Simulation summary

cubic BaZrO3 in Pm-3m; r²SCAN; shear modulus (Hill average) 100.5 GPa; Young's modulus (Hill average) 250.3 GPa; elastic constant C11 319.1 GPa; elastic constant C12 85.55 GPa; elastic constant C44 90.96 GPa; Poisson's ratio (Hill average) 0.245 [lab value: shear modulus = 103 GPa (cubic perovskite), Young's modulus = 243 GPa, Poisson's ratio = 0.31]
Y₈GaTe₄S₃ in R-3m, #166, neutral V_Y defect (3-fold site), 32-atom supercell, referenced to the pure elements; PET-OMAD-S (machine-learned potential); defect formation energy 1.82 eV
Pb₂SnSTe₂ in P3m1, #156, (11-20) surface plane, film 4.4 angstroms in thickness; MS1 (remark: doubtful: it includes the strain energy of another functional's geometry); surface energy 0.16 J/m²
MgPd₅Te in P4/mmm, #123, I_Te defect, on 1 of 4 sublattice sites; HSE06; density of states within about 0.4 eV of the Fermi level 0.223 states/eV per atom
SrCa3Ag3Pd in Pmm2; r²SCAN; density of states within about 0.4 eV of the Fermi level 0.557 states/eV per atom
KMg4Bi3 in P4/mmm, neutral Mg interstitial, 32-atom cell; r²SCAN; largest shift of a host atom 0.092 Å
BaCuSn in P6₃/mmc, #194, neutral V_Sn defect, cell size N_atoms = 24; PBEsol; density of states within about 0.4 eV of the Fermi level 0.675 states/eV per atom
W₄Ru₆NiPt in P1, #1; r2SCAN+rVV10; energy of formation 0.11 eV per atom
Y2Pt6Si in C2/m, (110) surface, 9.5 Å film; vdW-DF3-opt1; calculated band gap 0.00 eV
TiFe4Zn in F-43m, neutral Fe vacancy, 24-atom cell, from the pure elements; r2SCAN+rVV10 (remark: doubtful); defect formation energy 1.40 eV
Mg₃In₂Ge₃N₈ in P-4, #81, Na_Mg defect (site 1 of 2), on 1 of 6 sublattice sites; r2SCAN+D3(BJ)-ATM; substitution energy 3.11 eV
PtPd₅As in P4/mmm, #123; PBEsol+DMFT; largest lasting moment of a d shell in the paramagnet 0.046 μB; largest instantaneous moment of a d shell 0.740 μB
RbRuCl₆ in R-3m, #166, O_Cl defect, on 1 of 24 sublattice sites; PBEsol; net spin moment of the cell 3 μB; largest spin moment on one atom 1.617 μB
PdAu₅InSb in Amm2, #38; MS1; energy of formation -0.14 eV per atom
Zr₃IrGa₅ in P-62m, #189, (10-10) surface plane, film 17.2 angstroms in thickness; BEEF-vdW (remark: doubtful: it includes the strain energy of another functional's geometry); surface energy 1.41 J/m²
Sc₅Ga₂Te in Fmmm, #69, neutral V_Te defect, 32-atom supercell, referenced to the pure elements; LDA (remark: doubtful: it includes the strain energy of another functional's geometry); defect formation energy 4.45 eV